DFT results

Task: estimate the DFT (r2SCAN) result for I3 K1 O13 V2 (Ima2, no. 46).
Answer: enthalpy of formation -1.26 eV per atom

Q: What does LAK give for spinel CdIn2O4?
A: The enthalpy of formation is -1.82 eV per atom.

Q: What does DFT (r2SCAN) give for L21 Rh2CuSn?
A: The enthalpy of formation is -0.37 eV per atom.

Q: What does PET-OMATPES (a learned potential that was trained on r2SCAN), at its own relaxed structure and not DFT's give for delta-NbNi3?
A: The enthalpy of formation is -0.25 eV per atom.
In experiments on NbNi3 (Pmmn), the formation enthalpy is -130 kJ/mol (give or take 0.049, by calorimetry).

Q: What does r2SCAN0 give for Ag1 Ge1 Yb1 (P-62m, no. 189)?
A: The enthalpy of formation is -0.62 eV per atom.

Q: What does vdW-DF2 give for hexagonal Laves phase YOs2?
A: The enthalpy of formation is -0.43 eV per atom.
In the lab, it shows a formation enthalpy of -74.4 kJ/mol (powder, direct synthesis calorimetry at 1473 K).

Task: estimate the vdW-DF-cx result for Ba4 Ga5 Li1 Se12 (P-421c, no. 114).
Answer: enthalpy of formation -1.24 eV per atom

Task: estimate the DFT (LDA) result for K4Ge(P2S6)2 (C2/c).
Answer: enthalpy of formation -0.69 eV per atom

Q: What does vdW-DF2 give for CuFeSe2 (P-42m)?
A: The enthalpy of formation is -0.30 eV per atom.

Q: What does r2SCAN0 give for CsNbB2O6 (Pmn21)?
A: The enthalpy of formation is -2.75 eV per atom.

Task: estimate the PET-OMATPES (a learned potential that was trained on r2SCAN), at its own relaxed structure and not DFT's result for cubic CaTiO3 (Pm-3m, no. 221).
Answer: enthalpy of formation -3.36 eV per atom
As measured, CaTiO3 (Pnma) has a formation enthalpy of -1660.6 kJ/mol (298 K).

Q: What does r2SCAN, corrected for spin-orbit coupling give for Ba2 Bi1 In1 Se5 (Cmc21, no. 36)?
A: The enthalpy of formation is -1.41 eV per atom.

Task: estimate the optB86b-vdW result for hexagonal ErSi2.
Answer: enthalpy of formation -0.51 eV per atom

Task: estimate the rev-vdW-DF2 result for alpha-PdSn2.
Answer: enthalpy of formation -0.39 eV per atom
In experiments on PdSn2 (I41/acd), the formation enthalpy is -150 kJ/mol (at 300 K, by direct drop calorimetry).

Q: What does r2SCAN+rVV10, corrected for spin-orbit coupling give for As1 Br1 Hg3 S4 (P63mc, no. 186)?
A: The enthalpy of formation is -0.29 eV per atom.

Q: What does DFT (r2SCAN) give for Ga4 S7 Sn1 (Pc, no. 7)?
A: The enthalpy of formation is -0.78 eV per atom.

Q: What does DFT-PBEsol give for As1 Fe2 (P4/nmm, no. 129)?
A: The enthalpy of formation is -0.11 eV per atom.

Task: estimate the BEEF-vdW result for HfPtSn (F-43m).
Answer: enthalpy of formation -0.87 eV per atom

Q: What does r2SCAN+D3 give for cubic TiBr4?
A: The enthalpy of formation is -1.33 eV per atom.
Experiment gives TiBr4 (Pa-3) a formation enthalpy of -619.7 kJ/mol (298 K).

Q: What does PBE+U give for scheelite-type BaMoO4 (I41/a)?
A: The enthalpy of formation is -2.65 eV per atom.
Measurements on it find a formation enthalpy of -373.8 kcal/mol, or -2.702 eV/atom (298 K).

Q: What does HSE06, corrected for spin-orbit coupling give for Yb2Ni12P7 (P-6)?
A: The enthalpy of formation is -0.72 eV per atom.

Q: What does r2SCAN+D3 give for scheelite-type HfGeO4?
A: The enthalpy of formation is -2.87 eV per atom.

Task: estimate the revPBE result for Ba1 F4 Zn1 (Cmc21, no. 36).
Answer: enthalpy of formation -2.99 eV per atom

Task: estimate the PBE+D3 result for C40 TaSi2 (P6422, no. 181).
Answer: enthalpy of formation -0.60 eV per atom
Experimentally, it has a formation enthalpy of -119.3 kJ/mol (hexagonal).